Simulation summary

We ran PBEsol on VNbRb2S4 (#187) and found that its mean atomic volume is 20 A^3/atom.

When Sr2Ag2CuO2Se2 (I4/mmm) is calculated with MACE-MPA-0 (machine-learned potential), the softest optical mode frequency at q = 0 (negative if unstable) is 48.26 cm^-1.

When Cu3SeF8 (#21) (keeping the Cu3TeF8 lattice) is calculated with r2SCAN, the electronic density of states near the Fermi level (within about 0.4 eV) is 0.296 states/eV per atom, the spin polarisation near the Fermi level is -97.34 % and the largest local spin magnetic moment μ_spin is 0.374 μB.

We ran HSE06 on SrPtH4 (Immm) (+2.25% shear strain between [001] and [100]) and found that its calculated E_gap is 2.5 eV.

We ran PBEsol on KCaClBr2 (Cmcm) and found that its hole effective mass (harmonic mean over directions) is 1.262 m_0, its Hill shear modulus is 11.14 GPa, its E_Hill is 28.63 GPa, its VRH Poisson's ratio is 0.286 and its longitudinal acoustic velocity (polycrystalline average) is 3.475 km s⁻¹.

When AlGaAs2 (#156) (keeping the InAlAs2 lattice) is calculated with QSGW, the calculated E_gap is 1.4 eV.

We ran PBEsol on SrAgO2 (P4/mmm) and found that its calculated E_gap is 0.0 eV.

When Cu3NbSe4 (I-42m) is calculated with vdW-DF2, the calculated minimum direct band gap is 0.397 eV. In experiments on Cu3NbSe4 (P-43m), the smallest direct gap is 2.45 eV (powder, optical absorption).

We ran r2SCAN+D3(BJ) on InGa5Te3Se3 (Cm) and found that its unit-cell edge length a is 17.15 angstrom, its unit-cell edge length b is 3.968 angstrom, its lattice parameter c is 10.41 angstrom, its mass density is 5.239 g/cm^3, its mean nearest-neighbour distance is 2.512 angstrom and its β (conventional cell) is 104.3 degrees.

When Ir2Cd2RbKCl12 (#5) (+1% strain applied along the [100] axis) is calculated with r2SCAN (remark: doubtful), the hole effective mass (harmonic mean over directions) is 3.122 m_0.

We ran HSE06+BSE on NbTa3Sc4O16 (#5) and found that its E_B of the lowest-lying direct exciton is 0.572 eV and its 589 nm refractive index with excitonic contributions included is 2.287.

When CuPdPtFe (#119) is calculated with vdW-DF2, the electronic density of states near the Fermi level (within about 0.2 eV) is 0.556 states/eV per atom, the average v_F is 4.087 10⁵ m/s, the spin polarisation near the Fermi level is -51.83 % and the largest local spin magnetic moment μ_spin is 3.140 μB.

When orthorhombic perovskite barium titanate (+3.6% shear, axes [001] and [010]) is calculated with HSE06, the calculated minimum direct band gap is 4.212 eV, the strain energy per atom is 0.733 meV per atom and the τ_shear is 0.457 GPa. As measured, unstrained BaTiO3 (tetragonal, P4mm) has a smallest direct gap of 3.13 eV (single crystal, 298 K, from k^2 extrapolation, optical absorption edge).

When UNa2F8 (#139) is calculated with PBEsol, the mean atomic volume is 15 A^3/atom.

We ran PBEsol on Al5Ga3As8 (#8) (+0.75% strain applied along the [001] axis) and found that its strain energy per atom is 0.409 meV per atom and its axial stress under uniaxial loading (tensile positive) is 0.807 GPa.

When H4CuO2F2 (C2/m) is calculated with HSE06, the calculated E_gap is 4.0 eV.